Calculated properties

Crystal & Space group & System & measured & Method & Remark & Static k value \\
\hline
hexagonal KCaCO$_3$F & No. 187 & (0001) in-plane biaxial strain of -3.6%, no out-of-plane cell relaxation & - & PBEsol & - & 6.6 \\
trigonal GaB$_5$P$_6$ & No. 157 & - & - & PBE & doubtful & 10.1 \\
GeSiO4 & Cmmm & at 3 GPa & - & PBEsol & - & 11.8 \\
hexagonal SnC & No. 186 & - & - & PBEsol & doubtful & 13.9 \\
YPaO4 & I41/amd & - & - & r2SCAN & - & 22.2 \\
tetragonal Mg$_2$ZnO$_3$ & No. 139 & under biaxial strain of +0.8% in the (001) plane & - & PBEsol & - & 14.6 \\
wurtzite BP & P63mc & - & BP (F-43m): static permittivity = 11 & PBEsol & - & 9.4 \\
CsRbF2 & P4/mmm & - & - & PBE & - & 10.8 \\
YScInN3 & P3m1 & -3% uniaxial strain along [0001] & - & PBEsol & - & 41.9 \\
sulvanite-type Cu$_3$TaSe$_4$ & - & - & - & PBE & - & 7.1 \\
tetragonal Ba$_2$ZrSnO$_6$ & No. 123 & - & - & PBEsol & - & 34.1 \\
cubic LaSrAlTiO$_6$ & No. 216 & - & LaSrAlTiO6 (phase not stated): static permittivity = 34.5 (ceramic, at 7 GHz, 0.25 wt% B2O3 added) & PBEsol & - & 55.3 \\